Computed values

Calculations on tetradymite-type Sb2SeTe2 (R-3m) with PBE+D3(BJ) yield an atomic volume of 29.7 Å3/atom. In experiments on it, the volume is 30.32 Å³/atom (302 K, diffraction).
With PBE, we obtain for rhombohedral ZrTiGe2 (R-3m) (under uniaxial strain of +0.8% in the [0001] direction) an atomic volume of 19.0 Å3/atom.
Calculations on hexagonal InSc3N4 (P-6m2) with PBE yield an atomic volume of 14.0 Å3/atom.
With PBEsol, we obtain for hexagonal Ru2Pt (P-62m) an atomic volume of 13.9 Å3/atom.
With PBEsol, we obtain for cubic Ni3Pd (Fm-3m) an atomic volume of 11.6 Å3/atom.
Calculations on monoclinic Ti3VO8 (Cm) (+1% (001) biaxial strain) with PET-OMat-S (machine-learned potential) yield an atomic volume of 12.3 Å3/atom.
Calculations on cubic TiSiO4 (F-43m) with SevenNet-0+D3(BJ) (machine-learned potential) yield an atomic volume of 20.7 Å3/atom.
Calculations on LaTiO2Se (P4/mmm) with PW91 yield an atomic volume of 16.6 Å3/atom.